Task: estimate the GGA-PBE result for a neutral Si vacancy (site 3 of 4) in ZrTiSi4 [Amm2] (54-atom cell, from the pure elements) (remark: doubtful: it includes the strain energy of another functional's geometry).
Answer: energy of formation 1.25 eV

Task: estimate the PBE+D3(BJ) result for a 2D sheet of SnPtSe4 [P2/m, #10] (2L).
Answer: CBM depth below vacuum 4.64 eV

Q: What does PBE+D3(BJ) give for Cd3TeO6 [P2_1/c, #14] (remark: doubtful: the k-points may have missed a band edge, or a crossing of bands)?
A: The calculated widest band gap in the vicinity of the Fermi level is 0.737 eV.

Task: estimate the GGA-PBE result for PtCoO2 delafossite (biaxially strained by -2.25% in the ordered crystal's own (0001) plane).
Answer: unit-cell edge length a 2.788 Å and c lattice constant 18.11 Å
When unstrained PtCoO2 (delafossite, R-3m) is measured, a = 2.823, c = 17.808 Å (hexagonal setting, powder XRD).

Task: estimate the GGA-PBE result for the TiNbO4 (100) surface [I-4m2, #119] (film 7.9 angstroms in thickness).
Answer: mean nearest-neighbour distance 1.889 Å, film thickness (nucleus to nucleus) 6.233 Å and min. internuclear distance 1.800 Å

Q: What does LDA give for the CaI2 (001) surface [Pnnm, #58] (film 4.5 angstroms in thickness)?
A: The surface energy per unit area is 0.28 J m-2.

Task: estimate the GGA-PBE result for the Ge2SiN4 (010) surface [P2_1/m, #11] (film 7.6 angstroms in thickness) (remark: doubtful: it includes the strain energy of another functional's geometry).
Answer: surface energy per unit area 2.16 J m-2

Q: What does r²SCAN give for a 2D sheet of SnPtS4 [C2/m, #12] (thickness 1 layer)?
A: The calculated smallest direct gap is 1.973 eV.

Task: estimate the GGA-PBE result for cobalt substituting for lithium (site 1 of 3) in Li4H3O3Br [P2_1/m, #11] (6.25% Co-doped).
Answer: unit-cell edge length a 5.421 Å, unit-cell parameter b 7.656 Å, c lattice constant 6.572 Å, average nearest-neighbor distance at the 3-coordinate dopant site 2.146 Å and per-atom volume change ΔV/V_0 0.029 %

Task: estimate the GGA-PBEsol result for a neutral cobalt-on-titanium antisite in cubic Laves phase TiCo2 (24 atoms per supercell).
Answer: D(E) averaged from about 0.4 eV below to about 0.4 eV above E_F 1.368 states/eV per atom, DOS spin polarization near E_F -30.57 %, net spin magnetic moment per cell 11.92 μ_B and maximum spin magnetic moment on a single atom 1.380 μ_B

Q: What does PET-OMat-S (machine-learned potential) give for a neutral nitrogen-site vacancy (next to 1 Si) in ZrGe3Si2N8 [R-3m, #166] (relative to the pure elements, supercell of 28 atoms)?
A: The energy of formation is 1.66 eV.

Q: What does rVV10 give for a 2D sheet of AlB3N4?
A: The CBM depth below vacuum is 1.76 eV.

Task: estimate the GGA-PBEsol result for ordered Al0.5In0.5As0.25Sb0.75 [Amm2, #38] (remark: doubtful).
Answer: Voigt–Reuss–Hill shear modulus 22.26 GPa, VRH Young's modulus 58.26 GPa, Poisson's ratio (Hill) 0.308, estimated Vickers hardness (empirical correlation) 3.362 GPa, aggregate compressional wave velocity V_P 4.012 km/s and isotropic aggregate V_S 2.111 km/s

Task: estimate the EAM (force field) result for the (010) surface of TaMo [Cmmm] (14.0 Å film).
Answer: surface energy per unit area 2.15 J m-2

Q: What does r²SCAN give for VIr3 [I4/mmm, #139]?
A: The unit-cell edge length a is 3.818 Å and the c lattice constant is 7.602 Å.

Q: What does SevenNet-l3i5 (machine-learned potential) give for NbWMo2Ge4Si4 [P1, #1]?
A: The E_form is -0.28 eV/atom.

Q: What does r²SCAN give for scandium substituting for tantalum in TiNb2TaC4 [P2/m, #10] (1 out of 4)?
A: The D(E) averaged from about 0.4 eV below to about 0.4 eV above E_F is 0.308 states/eV per atom.

Task: estimate the revPBE+D3(BJ) result for arsenic substituting for selenium (5-fold site) in ordered Sb2S1.5Se1.5 [Pmc2_1, #26] (1 out of 12) (remark: doubtful: the moment doesn't fit the electron count, so bands are partly filled on this k-mesh).
Answer: net spin magnetic moment per cell 0.699 μ_B and maximum spin magnetic moment on a single atom 0.280 μ_B

Q: What does GGA-PBE give for ordered In0.5Al0.5N [I-42d, #122]?
A: The volume is 13.1 Å³/atom.

Task: estimate the HSE06@PBE result for a (001) slab of HfO2 (thickness ~8 Å, Si replacing the outermost Hf atoms).
Answer: CBM depth below vacuum 3.26 eV

Task: estimate the GGA-PBE result for the TaRuN (100) surface [P4/nmm, #129] (film 6.0 angstroms in thickness).
Answer: mean nearest-neighbour distance 2.116 Å, film thickness (nucleus to nucleus) 4.691 Å and min. internuclear distance 2.020 Å

Task: estimate the AM05 result for a neutral Na vacancy in Na2Li4InSb [R-3m] (32-atom cell).
Answer: D(E) averaged from about 0.4 eV below to about 0.4 eV above E_F 0.332 states/eV per atom

Q: What does GGA-PBE give for the (11-20) surface of CoCu [P-6m2] (8.6 Å film)?
A: The D(E) averaged from about 0.2 eV below to about 0.2 eV above E_F is 1.018 states/eV per atom and the maximum spin magnetic moment on a single atom is 1.772 μ_B.

Task: estimate the r2SCAN+D3(BJ)-ATM result for the Rh2O3(II)-type In2O3 (010) surface (film 8.3 angstroms in thickness).
Answer: surface energy per unit area 1.72 J m-2

Q: What does GGA-PBEsol give for the ordered In0.5Ga0.5N (010) surface [Pmc2_1, #26] (film 17.5 angstroms in thickness)?
A: The surface energy per unit area is 1.56 J m-2.

Task: estimate the PET-OMAD-S (machine-learned potential) result for a neutral Hf-on-Zr antisite (next to 6 N) in HfZr2CN2 [P3m1] (24-atom cell, from the pure elements).
Answer: energy of formation -0.04 eV

Q: What does GGA-PBE give for the (010) surface of SnGeSeTe [Cm] (4.2 Å film)?
A: The calculated smallest direct gap is 0.736 eV.

Task: estimate the GGA-PBEsol result for iron substituting for copper in AlCu [P4/mmm, #123] (+1.5% (001) epitaxial strain, dopant fraction 1/16).
Answer: unit-cell edge length a 2.860 Å, c lattice constant 3.111 Å, average nearest-neighbor distance at the 14-coordinate dopant site 2.684 Å and per-atom volume change ΔV/V_0 -1.849 %

Task: estimate the optB88-vdW result for boron substituting for silicon (site 1 of 3) in ordered Ge0.7Si0.3 [Cm, #8] (1 out of 9).
Answer: calculated widest band gap in the vicinity of the Fermi level 0.423 eV and calculated E_LUMO − E_HOMO 0.000 eV

Task: estimate the LDA result for the ordered Ga0.5Al0.5N (100) surface [Pmn2_1, #31] (film 4.8 angstroms in thickness).
Answer: valence band maximum below the vacuum level 5.74 eV

Task: estimate the SevenNet-0+D3(BJ) (machine-learned potential) result for Li4Si3GeO10 [P1].
Answer: Voigt–Reuss–Hill shear modulus 41.34 GPa, VRH Young's modulus 104.5 GPa, highest phonon frequency at q = 0 for the cell used in the calculation 1105 cm^-1, enthalpy of mixing ΔH_mix from the Ccc2 end members Li2Si2O5 and Li2Ge2O5 3.168 meV atom⁻¹, Poisson's ratio (Hill) 0.264 and aggregate compressional wave velocity V_P 6.880 km/s

Q: What does GGA-PBEsol give for the NbRuCoAl (110) surface [P4mm, #99] (film 6.5 angstroms in thickness)?
A: The electron work function is 4.64 eV.